Compound & Space group & System & Functional & Remark & Result & lab value \\
\hline
Mg5Ni3O8 & R-3m & spins 120° order & DFT-HSE06 & - & calculated smallest direct gap 5.097 eV; largest spin moment on one atom 1.708 μB; energy relative to the parallel start 9.490 meV per Ni atom & - \\
FrKLuAgCl6 & F-43m & - & DFT-r2SCAN & - & hole mass (harmonic mean over directions) 0.914 m_e; median energy of the optical transitions 9.694 eV & - \\
Li8SnPbO8 & Amm2 & - & DD-RSH-CAM & - & calculated band gap 5.24 eV & - \\
BeHgGe2As4 & Aem2 & - & DFT-r2SCAN & - & energy relative to the I-42m order 11.27 meV/atom & - \\
V5CoSi2 & P-4m2 & - & PET-OMat-S (machine-learned potential) & - & bulk modulus 190 GPa & - \\
CoNi2In4 & R-3m & - & MACE-MPA-0 (machine-learned potential) & - & shear modulus (Hill average) 23.83 GPa; Young's modulus (Hill average) 64.33 GPa; elastic constant C11 98.74 GPa; elastic constant C12 63.83 GPa; elastic constant C13 56.08 GPa; elastic constant C33 95.07 GPa & - \\
IrRh6Cd & P4/mmm & - & PET-OMAD-S (machine-learned potential) & - & elastic constant C44 142.3 GPa; Poisson's ratio (Hill average) 0.281; longitudinal speed of sound in a polycrystal 5.641 km/s; transverse speed of sound in a polycrystal 3.112 km/s; elastic Debye temperature 427.2 K & - \\
Ti6W5Al & Immm & uniaxial strain ε = -3% along [100] & EAM (force field) & - & volume 16.7 Å³ per atom & - \\
CF4 & Cmc21 & 3 GPa & HSE06+D3 & - & volume 11.0 Å³ per atom & CF4 (C2/c) at ambient pressure: volume 13.32 Å³/atom (diffraction) \\
Pb2Ta2O7 & C2/m & - & DFT-PBEsol & - & energy of formation -2.25 eV per atom & - \\
Ca4Rh2Au2CN & I4/mmm & cell parameters taken from Sr4Rh2Au2CN & DFT-r2SCAN & - & bulk modulus 45 GPa & - \\
Ba2RuFeSe6 & Fm-3m & - & TASK & - & net moment 0.76 μB per atom & - \\
NaScTi2O6 & R3 & cell parameters taken from NaScPb2O6 & WC & doubtful & hole mass (harmonic mean over directions) 7.702 m_e & - \\
N2O & Pnma & - & DFT (LDA) & doubtful & hole mass (harmonic mean over directions) 2.916 m_e & - \\
HMnOI & Pmc21 & - & DFT-PBEsol & - & hole mass (harmonic mean over directions) 0.525 m_e; largest spin moment on one atom 4.370 μB & - \\
LaFe2Ga & P63/mmc & cell parameters taken from LaFe2Si & DFT-PBEsol & - & bulk modulus 123 GPa & - \\
Sr3C & Cmme & 1.5 GPa & DFT-r2SCAN & - & longest distance from Sr to its first shell of neighbours 4.390 Å; change in volume -9.367 % & - \\
BaMg6Ag4 & P-6m2 & - & DFT-HSE06 & - & density of states within about 0.4 eV of the Fermi level 0.441 states/eV per atom & - \\
Ca4CuO5 & I4/m & - & BEEF-vdW & - & density of states within about 0.2 eV of the Fermi level 0.357 states/eV per atom; spin polarisation near the Fermi level -99.70 %; largest spin moment on one atom 0.541 μB & - \\
C22H10Cl4N2 & P-1 & 4 GPa & HSE06+D3(BJ) & - & volume 10.1 Å³ per atom & C22H10Cl4N2 (P-1) at ambient pressure: volume 12.57 Å³/atom (174 K, diffraction) \\
Pt5Ru & Cmmm & - & PET-OMat-S (machine-learned potential) & without LO-TO splitting & top optical phonon 186 cm⁻¹ & - \\
Mn5Si3 & P63/mcm & (0001) plane strained biaxially by +1% & DFT-PBEsol & - & volume 11.0 Å³ per atom & unstrained Mn5Si3 (P63/mcm): volume 12.44 Å³/atom (diffraction) \\
Co2CuAl3 & P4/mmm & (100) plane strained biaxially by -0.75% & DFT-PBEsol & - & volume 11.7 Å³ per atom & - \\
V3W6Mo2 & C2/m & - & DFT-PBEsol & - & lowest optical phonon at the zone centre (negative if imaginary) 64.25 cm⁻¹ & - \\